Calculated properties

At the BEEF-vdW level, cubic HgO2 (Pa-3, no. 205) (pressurized to 10 GPa) shows a lowest optical phonon at the zone centre (negative if imaginary) of 31.84 cm⁻¹. According to DFT-PBEsol, NiAs-type AlAs (P63/mmc, no. 194) (biaxially strained by -1.2% in the (0001) plane) has a volume of 18 Å³ per atom. In the lab, unstrained AlAs (F-43m) shows a volume of 22.67 Å³/atom (diffraction).